compound & symmetry & method & V/N [Å3/atom] & expt. \\
\hline
GeV₄Se₄S₄ & F-43m & r²SCAN & 20.1 & - \\
CuMn₃La₂Ge₄ & P-4m2 & r²SCAN & 19.4 & - \\
paracostibite cobalt antimony sulfide & - & r²SCAN+rVV10 & 16.6 & volume 16.90 Å³/atom (diffraction) \\
Ni₅LaP₃ & Cmcm & r²SCAN & 13.4 & volume 13.62 Å³/atom (diffraction) \\
Sc₇Ge₂Te₂ & Imm2 & r²SCAN & 22.4 & - \\
ZrCrCuSe₄ & Imma & r²SCAN & 21.9 & - \\
Ti₂SiN & P6₃/mmc & r²SCAN & 12.2 & - \\
BiMg2FeO6 & R3 & r²SCAN & 11.2 & - \\
titanite-type AlCaSiO₄F & - & r²SCAN & 10.8 & volume 10.76 Å³/atom (diffraction) \\
YMn2O5 & Pbam & r²SCAN+U & 11.0 & - \\
BiRbS₂ & R-3m & r²SCAN+rVV10 & 28.3 & - \\
NbNdCa₂O₆ & P2₁ & r²SCAN & 13.4 & - \\